Simulation summary

Q: What does GGA-PBEsol give for rhombohedral PbTl2Se2O8 (R-3m, rhombohedral)?
A: The volume is 16.2 Å³/atom.

Experimentally, Al4SiC4 (hexagonal wurtzite-type Al4SiC4, P63mc) at ambient pressure has a band gap of 2.5 eV (phase modulated spectroscopic ellipsometry).
Task: estimate the GGA-PBEsol result for hexagonal Al4SiC4 (at 4.5 GPa).
Answer: computed band gap 1.02 eV